Computed values

hexagonal GeLa2Ni2Si [No. 187] was studied in PBEsol, where its formation energy per atom equals -0.7 eV/atom.
Within HSE06, monoclinic CuNb3O8 [No. 15] is found to have a calculated minimum direct band gap of 1.984 eV. Experiment gives CuNb3O8 (P21/c) a smallest direct gap of 1.45 eV (powder, optical absorption edge).
rhombohedral Hg4SSe2Te [No. 160] was studied in Stillinger-Weber (force field), where its lowest optical-branch frequency at the BZ center (negative for an imaginary mode) equals 30.19 cm⁻¹.
zinc blende BeS [No. 216] (-1% isotropic strain within the (111) plane) was studied in r2SCAN, where its lowest optical-branch frequency at the BZ center (negative for an imaginary mode) equals 561.3 cm⁻¹, its lattice thermal conductivity at 300 K, averaged over x, y and z equals 164.9 W/(m K), its 300 K lattice thermal conductivity (LTC) transverse to the c axis equals 164.6 W/(m K), its lattice thermal conductivity in the c direction at 300 K equals 165.5 W/(m K) and its lattice thermal conductivity (κ_xx + κ_yy + κ_zz)/3 at 300 K with one isotope per element equals 180.4 W/(m K).
Within r2SCAN, tetragonal MgRuSc2 [No. 123] is found to have a D_calc of 4.429 g/cm3, a mean nearest-neighbour distance of 2.877 Å, a lattice parameter a of 3.252 Å, a c lattice constant of 7.633 Å and an average distance from the Ru site to its 12 nearest neighbors of 2.919 Å.
Within AM05, tetragonal Cu2In2Sr [No. 139] is found to have a formation energy per atom of -0.2 eV/atom.
tetragonal BCo2NiY [No. 123] (cell parameters taken from YRh2NiB) was studied in BLYP, where its magnetic moment per atom equals 0.0 μB per atom.
Al7As2Sb5 [R3m] was studied in HSE06, where its calculated minimum direct band gap equals 1.121 eV.
trigonal Al3InN2P2 [No. 156] was studied in PBEsol, where its single-crystal elastic constant C44 equals 40.84 GPa, its isotropic Poisson ratio (VRH) equals 0.311, its empirical Vickers hardness estimate equals 7.238 GPa, its polycrystalline P-wave velocity equals 6.958 km s⁻¹, its transverse wave speed c_T in a polycrystalline solid equals 3.646 km s⁻¹ and its elastic Debye temperature θ_D equals 477.4 K.
tetragonal AlHfIn2 [No. 119] was studied in LDA, where its density of states within about 0.2 eV of the Fermi energy equals 0.322 states/eV per atom and its average electron speed at the Fermi level equals 6.772 10⁵ m/s.
rhombohedral PPb [No. 160] was studied in optB88-vdW, where its V/N equals 30 Å^3/atom.
triclinic La2NaOS5Ta [No. 1] was studied in r2SCAN, where its D_calc equals 4.869 g/cm3, its mean nearest-neighbour distance equals 2.358 Å, its lattice parameter a equals 6.272 Å, its b-axis lattice constant equals 6.697 Å, its c lattice constant equals 6.799 Å and its mean shortest distance from O to any other atom equals 1.933 Å.
orthorhombic SiTe2 [No. 72] (-1.5% isotropic strain within the (001) plane) was studied in vdW-DF3-opt1, where its E_strained − E_unstrained equals 1.648 meV/atom and its mean in-plane stress σ_∥ (positive = tensile) equals -0.559 GPa.
trigonal Al2AsIn2P3 [No. 156] was studied in r2SCAN, where its formation energy per atom equals -0.5 eV/atom.
monoclinic K2O3Te [No. 9] was studied in HSE06, where its calculated minimum direct band gap equals 4.630 eV.
Within B3PW91, Mo3S2SeTe3 [Cm] (at 6 GPa) is found to have a calculated minimum direct band gap of 1.782 eV.
Within PET-MAD-S 1.6 (machine-learned potential), Fr3CsBr4Cl4 [Amm2] is found to have a V/N of 41 Å^3/atom.
Within ωB97X, orthorhombic BrCl2F4IK4 [No. 38] (-3% isotropic strain within the (001) plane) is found to have a calculated band gap of 8.3 eV.
cubic Ag3CrTe4 [No. 215] was studied in HSE06, where its calculated band gap equals 0.0 eV.
Within SCAN, orthorhombic Be2SSe [No. 65] is found to have a formation energy per atom of -1.0 eV/atom.
Within PET-OMat-S (machine-learned potential), rhombohedral BeMgS4Zn2 [No. 160] is found to have a bulk modulus B of 68 GPa.
Within r2SCAN, CdZn4Se4Te [Cm] is found to have a V/N of 25 Å^3/atom.
Within HSE06, monoclinic Cd2HgS3SeZn [No. 6] is found to have a highest Gamma-point phonon wavenumber of the calculated cell of 295.9 cm⁻¹ and a Cd3HgS3Se–Zn3HgS3Se mixing energy (Amm2 endmembers as reference) of 15.11 meV/atom.
Within OFR2, Hf4GaAlN2 [P-6m2] is found to have a calculated band gap of 0.0 eV.
Within PBEsol, chalcostibite CuS2Sb (-1.6% isotropic strain within the (001) plane) is found to have an E_strained − E_unstrained of 3.549 meV/atom and a mean in-plane stress σ_∥ (positive = tensile) of -1.815 GPa.
Within r2SCAN, tetragonal Mg5O6Zn [No. 123] (under an applied pressure of 6 GPa) is found to have a lattice thermal conductivity at 300 K, averaged over x, y and z of 30.71 W/(m K), a 300 K lattice thermal conductivity (LTC) transverse to the c axis of 35.70 W/(m K), a lattice thermal conductivity in the c direction at 300 K of 20.73 W/(m K) and a lattice thermal conductivity (κ_xx + κ_yy + κ_zz)/3 at 300 K with one isotope per element of 32.88 W/(m K).
rhombohedral La2PSe [No. 166] was studied in PET-OMAD-S (machine-learned potential), where its V/N equals 27 Å^3/atom.
Within HSE06, monoclinic AgAlHgTe3 [No. 8] is found to have a D_calc of 6.145 g/cm3, a mean nearest-neighbour distance of 2.676 Å, a lattice parameter a of 14.92 Å, a b-axis lattice constant of 4.457 Å, a c lattice constant of 6.478 Å and a β (conventional cell) of 115.7 deg.
Within MVS, brannerite-type CuV2O6 [C2/m] is found to have a largest local magnetic moment (spin contribution) of 0.676 μB. Experimentally, CuV2O6 (P-1) has an ordered moment of 0.72 μB (for Cu, assuming one of two possible magnetic structures, extrapolated to 0 K, by neutron diffraction, on a powder).
tetragonal Cd2S2TeZn [No. 119] was studied in Stillinger-Weber (force field), where its V/N equals 26 Å^3/atom.
Within LDA, Pd3Si2 [P-3m1] is found to have a V/N of 15 Å^3/atom.
orthorhombic HfN2Nb [No. 25] was studied in WC, where its density of states within about 0.2 eV of the Fermi energy equals 0.551 states/eV per atom and its average electron speed at the Fermi level equals 3.288 10⁵ m/s.